DFT results

| crystal | symmetry | system | measured | theory | remark | result |
|---|---|---|---|---|---|---|
| Mn2Co4Ga | P21/m | - | - | r2SCAN meta-GGA | - | maximum local magnetic moment 3.35 μB; saturation magnetisation μ_0M_s 1.90 T; modulus of the electron spin polarization P(EF) 49 %; FM stabilisation energy against the most favourable competing order 39.4 meV per magnetic atom |
| Ba2 Co1 Cu1 N2 | Pbcm | - | - | r2SCAN meta-GGA | - | maximum local magnetic moment 1.45 μB; saturation magnetisation μ_0M_s 0.00 T; FM stabilisation energy against the most favourable competing order -214 meV per magnetic atom |
| ScGaTe2Se | Pnma | - | - | r2SCAN+rVV10 | - | density 4.84 g/cm^3; E_compound − E_competing phases 83 meV per atom; E_coh per atom 4.00 eV atom⁻¹ |
| O16 Sr8 V3 Y1 | P4/m | - | - | r2SCAN+U | - | density 5.07 g/cm^3; E_compound − E_competing phases 51 meV per atom |
| LaMnNi2 | R-3m | - | - | PET-OMat, harmonic, on a structure that the potential relaxed and DFT didn't | - | frequency of the softest zone-centre optic mode with a machine-learning interatomic potential (negative when imaginary) 81 1/cm; highest Γ-point phonon frequency without LO-TO splitting (machine-learning potential) 260 1/cm; lowest cell-doubling zone-boundary phonon frequency (MLIP, imaginary modes shown as negative) 47 1/cm; wavenumber of the largest imaginary mode from a machine-learned force field (written as negative, 0 if absent) 0 1/cm; highest phonon frequency from a machine-learned interatomic potential 278 1/cm; ⟨ωph⟩ (ML potential) 148 1/cm |
| GaI3 | P6322 | no spin | GaI3 (P21/c): volume = 41.08 Å³/atom (diffraction) | r2SCAN+rVV10 | - | volume per atom 38.6 Å³ per atom |
| Cr1 F3 | Pnma | - | Cr1 F3 (R-3c): formation enthalpy = -277 kcal/mol (298 K) | r2SCAN+U | - | ΔEf -3.01 eV atom⁻¹ |
| K1 Nb1 O6 Rh1 Sr1 | Fddd | double counting: following, bands: pbesol, kelvin: 600 | - | PBEsol+DMFT at 600 K, paramagnetic | - | band gap of the paramagnetic state from DMFT 0.0 eV; ratio of the DMFT effective mass to the band mass 1.63; Sommerfeld constant per formula unit calculated within DMFT 27.6 mJ/(mol K²); largest PM-state long-lived site magnetic moment along one axis calculated with DMFT 0.51 μB; largest instantaneous local magnetic moment along one axis from DMFT 1.37 μB |
| O6 Sn2 V1 | Pmn2_1 | - | - | r2SCAN+U+rVV10 | the magnetic order is undecided | maximum local magnetic moment 0.83 μB; saturation magnetisation μ_0M_s 0.12 T; FM stabilisation energy against the most favourable competing order 0.0 meV per magnetic atom |
| Ba1 Co2 O4 | Cmc2_1 | - | - | HSE06 hybrid DFT | - | maximum local magnetic moment 2.82 μB; saturation magnetisation μ_0M_s 0.00 T; FM stabilisation energy against the most favourable competing order -223 meV per magnetic atom |
| Ag1 C2 Sb1 | P-1 | - | - | r2SCAN+rVV10 | - | density 6.26 g/cm^3; E_compound − E_competing phases 52 meV per atom; E_coh per atom 5.29 eV atom⁻¹; N(EF) 0.11 per eV per atom |
| Si3 Sn1 | P-3 | - | - | r2SCAN meta-GGA | - | volume per atom 23.5 Å³ per atom |
| Cu2 K2 Te4 Ti1 (100) | P4_2/mcm | - | - | r2SCAN meta-GGA | - | surface formation energy 0.35 J m-2 |
| Sb3 Sr3 V1 | P-1 | - | - | r2SCAN meta-GGA | - | ΔEf -0.96 eV atom⁻¹ |
| Au1 Cs4 Sn3 | I-4 | - | - | HSE06 hybrid DFT | - | calculated smallest direct gap 1.48 eV; calculated electronic band gap Eg with SOC included 1.43 eV |
| Ga1 Mn2 Nb1 | Fm-3m | - | - | r2SCAN+rVV10 | - | magnetic moment per atom 1.37 Bohr magnetons per atom |
| Hf1 N4 Zn4 | Pnnm | - | - | r2SCAN meta-GGA | - | magnetic moment per atom 0.00 Bohr magnetons per atom |
| Ge3 N5 Sc1 | P2_1/m | - | - | r2SCAN meta-GGA | - | volume per atom 12.7 Å³ per atom |
| As3 Mn7 | P6_3mc | - | - | r2SCAN+rVV10 | - | maximum local magnetic moment 3.79 μB; saturation magnetisation μ_0M_s 0.00 T; modulus of the electron spin polarization P(EF) 0.00 %; FM stabilisation energy against the most favourable competing order -56 meV per magnetic atom |
| K1 Nb1 Te2 (10-11) | R-3m | - | - | r2SCAN meta-GGA | perhaps lowered by a distortion | surface formation energy 0.21 J m-2 |
| LiLu(NO3)4 | P1 | (010) surface | - | r2SCAN meta-GGA | - | surface formation energy 0.12 J m-2 |
| Hf1 O3 V1 | Pnma | - | - | r2SCAN+U | - | maximum local magnetic moment 2.10 μB; saturation magnetisation μ_0M_s 0.00 T; FM stabilisation energy against the most favourable competing order -4 meV per magnetic atom |
| B8 Mn1 Mo2 V1 | R3m | - | - | r2SCAN meta-GGA | - | density 6.32 g/cm^3; E_compound − E_competing phases 16 meV per atom; E_coh per atom 6.22 eV atom⁻¹; N(EF) 0.28 per eV per atom |
| Ca1 Sb1 Si2 | P2_1 | - | - | r2SCAN meta-GGA | - | ΔEf -0.48 eV atom⁻¹ |
| Al5 N2 O14 Ta2 V3 | P1 | - | - | HSE06 hybrid DFT | the magnetic order is undecided | magnetic moment per atom 0.08 Bohr magnetons per atom |
| HfZrSnO6 | P21/c | - | - | r2SCAN+rVV10 | - | calculated band gap 2.64 eV |
| Sc3MnC4 | Immm | (110) surface | - | r2SCAN meta-GGA | - | surface formation energy 1.80 J m-2 |
| spinel ZnSc2S4 | - | - | - | r2SCAN meta-GGA | - | volume per atom 20.6 Å³ per atom |
| Mo3 Rb1 Se3 | P6_3/m | - | - | r2SCAN+rVV10 | - | ΔEf -0.84 eV atom⁻¹ |
| NiGaO3 | Pnma | - | - | r2SCAN+U | - | density 5.81 g/cm^3; E_compound − E_competing phases 57 meV per atom; N(EF) 0.03 per eV per atom |
| At2 Sn1 | P-3m1 | - | - | r2SCAN meta-GGA | - | volume per atom 45.3 Å³ per atom |
| Zn2InAsN4 | I-42m | - | - | AFQMC on cohesion (with the RPA's size correction) | - | auxiliary-field QMC cohesive energy E_coh 3.61 eV atom⁻¹; correlation share of E_coh 60 % |